DFT results

Calculations on ordered In0.5Al0.5Sb [P-4m2] with GGA-PBE yield a bulk modulus of 43 GPa.

Calculations on ordered HgTe0.25Se0.75 [P-43m] with GGA-PBEsol yield a wavenumber of the lowest-lying optical phonon at the Brillouin zone centre (negative if imaginary) of 13.39 cm⁻¹.

Calculations on ordered W0.5Mo0.5SeTe [P-6m2] with PBE+D3(BJ) yield an orientationally averaged effective hole mass (harmonic average) of 0.588 m₀.

With GGA-PBE, we obtain for Al3PAs2 [I-4m2] (same cell size and shape as Ga3PAs2) a mean NN distance of 2.443 Å and a mean Al-site bond distance (CN = 4) of 2.453 Å.

Calculations on Bi2Ag3Rb3 [P-6m2] with r²SCAN yield a V/N of 35.9 Å³/atom.

Calculations on Zn5MgS6 [P3m1] with GGA-PBE yield a V/N of 20.6 Å³/atom.

With GGA-PBE, we obtain for B4NPAs2 [R3m] a formation energy of 0.03 eV/atom.

Calculations on MnCr3S4 [P2/m] with DFT-LDA (remark: not the ground state) yield a magnetic moment of 1.10 μB/atom.

Calculations on PdNa2As2 [Cmcm] with GGA-PBEsol (remark: without LO-TO splitting) yield a highest optical phonon frequency at Γ of 285 cm⁻¹.

Experiment gives NbN (Fm-3m) a C11 of 608 GPa (295 K, neutron scattering) and a Poisson's ratio of 0.26 (sound velocity). Experiment gives NbN (hexagonal epsilon-NbN, P63/mmc) a longitudinal speed of sound of 8.77 km/s (ceramic, 300 K, ultrasonic interferometry). With GGA-PBE, we obtain for delta-niobium nitride (remark: doubtful) an average electron speed at the Fermi level of 8.146 10⁵ m/s, a stiffness matrix element C11 of 644.9 GPa, a Hill-averaged Poisson ratio of 0.322 and an aggregate compressional wave velocity VP of 7.600 km s⁻¹.

Calculations on HfSiO4 (hafnium silicate) [F-43m] (same cell size and shape as TiSiO4) with PBEsol0 yield a calculated minimum direct band gap of 7.260 eV.

With GW (G₀W₀@PBE), we obtain for PbTiO3 [R3m] a calculated electronic band gap of 3.81 eV.